| crystal | space group | case | functional | remark | result | expt. |
|---|---|---|---|---|---|---|
| GeSSe | - | nanosheet, 180°-twisted bilayer, Se-on-S stacking | PBE+D3(BJ) | doubtful | work function 5.91 eV | - |
| HfTiMo2CN3 | P3m1 | superlattice, 1/1 stacking | DFT-LDA | doubtful | density of states within about 0.4 eV of the Fermi level 0.631 states/eV per atom | - |
| trigonal magnesium arsenide | - | - | WC | - | formation energy -0.62 eV per atom | Mg3As2 (phase not stated): formation enthalpy -88.8 kcal/mol (298 K) |
| tungsten disulfide | - | nanosheet, 180°-twisted bilayer, S-on-W stacking | HSE06@PBE | - | computed band gap 1.89 eV | - |
| HfNbCN | R3m | 4 + 4 superlattice | r2SCAN meta-GGA | - | density of states within about 0.4 eV of the Fermi level 0.313 states/eV per atom | - |
| Ge2SnSiO8 | P1 | superlattice, 2/2 stacking | RPBE | - | hole mass (harmonic mean over directions) 3.810 m_e | - |
| WRu2Co | P-6m2 | - | DFT (PBE) | - | volume 13.8 Å³ per atom | - |
| B2AsSb | R3m | - | DFT (PBEsol) | - | formation energy 0.24 eV per atom | - |
| CrPCl | - | nanosheet | vdW-DF-C09 | - | magnetic moment 0.67 μB per atom | - |
| InSe | - | sheet | PBE+D3(BJ) | - | computed smallest direct gap 1.694 eV | - |
| MgFeS2O8 | Amm2 | superlattice, 2/2 stacking | DFT (PBE) | - | volume 11.7 Å³ per atom | - |
| MoSeTe | - | nanosheet, 180°-twisted bilayer, Te-on-Se stacking | r2SCAN meta-GGA | doubtful | electron affinity 4.91 eV | - |
| lead(II) bromide | P4_2/mnm | - | PET-OMAD-S (machine-learned potential) | - | volume 37.5 Å³ per atom | PbBr2 (Pnma): volume 30.32 Å³/atom (diffraction) |
| MoS2 | - | sheet, two layers, turned 180°, S over S | rev-vdW-DF2 | - | computed band gap 1.51 eV | - |
| MgZnSe2 | Pca2_1 | superlattice, 2/2 stacking | DFT (PBEsol) | - | density 4.242 g/cm³; mean distance to the nearest neighbour 2.474 Å; lattice constant a 7.081 Å; lattice constant b 8.238 Å; lattice constant c 6.647 Å; mean distance from Zn to its 4 nearest neighbours 2.449 Å | - |
| BaAl4 | I4/mmm | - | DFT (PBEsol) | - | density of states within about 0.4 eV of the Fermi level 0.289 states/eV per atom | - |